DFT results

According to MACE-MPA-0 (machine-learned potential), FeO (Cmcm) (remark: doubtful) has a volume per atom of 13.0 A^3/atom. When FeO (R-3m) is measured, the volume is 10.04 Å³/atom (12 K, diffraction).